When the (001) surface of CdSe (cadmium(II) selenide) (#225) (film thickness 17.2 Å) is calculated with GGA-PBE, the work function is 5.1 eV.

We ran r²SCAN on LaScAl2O6 (#44) and found that its lattice constant a is 5.300 Å, its lattice constant b is 7.413 Å and its lattice constant c is 5.227 Å.

We ran GGA-PBEsol on a (100)-oriented LaCuAl3 surface (#107) (film thickness 6.4 Å) and found that its mean distance to the nearest neighbour is 2.590 Å, its distance between the film's outermost nuclei is 4.461 Å and its shortest distance between two atoms is 2.322 Å.

When Sb substituting for Se (next to 2 Hf and 1 Zr) in Hf2ZrSe4Te2 (C2/m) (25% Sb) is calculated with LAK, the density of states within about 0.4 eV of the Fermi level is 0.283 states/eV per atom.

We ran PET-OMat-S (machine-learned potential) on Cl substituting for I in KNaI2 (R-3m) (1 in 14) and found that its substitution energy is -0.9 eV.

We ran GGA-PBE on a neutral nitrogen vacancy (site 1 of 4) in alpha-trisilicon tetranitride (28-atom supercell) and found that its mean outward shift of the defect site's first shell of neighbours is -0.046 Å and its largest shift of a host atom is 0.194 Å.

We ran GGA-PBEsol on N-phase sodium niobium oxide and found that its volume is 12 Å³ per atom. In experiments on it, the volume is 11.93 Å³/atom (84 K, diffraction).

When Sb2Te3 (antimony tritelluride) (#71) is calculated with LDA, the density of states within about 0.4 eV of the Fermi level is 0.579 states/eV per atom.

When WMo2Si6 (#21) is calculated with GGA-PBEsol, the lattice constant a is 4.575 Å, the lattice constant b is 7.918 Å, the lattice constant c is 6.575 Å, the density is 7.588 g/cm³, the mean distance to the nearest neighbour is 2.550 Å and the shortest distance between two atoms is 2.541 Å.

When antimony substituting for selenium in a sheet of Al2SeS (substituted fraction x = 1/9) is calculated with GGA-PBE (remark: doubtful), the work function is 5.3 eV.

We ran LAK on Pt (platinum) and found that its volume is 16 Å³ per atom. When it is measured, the volume is 15.08 Å³/atom (diffraction).

When GaAlInP2As (#8) is calculated with MACE-MPA-0 (machine-learned potential), the volume is 24 Å³ per atom.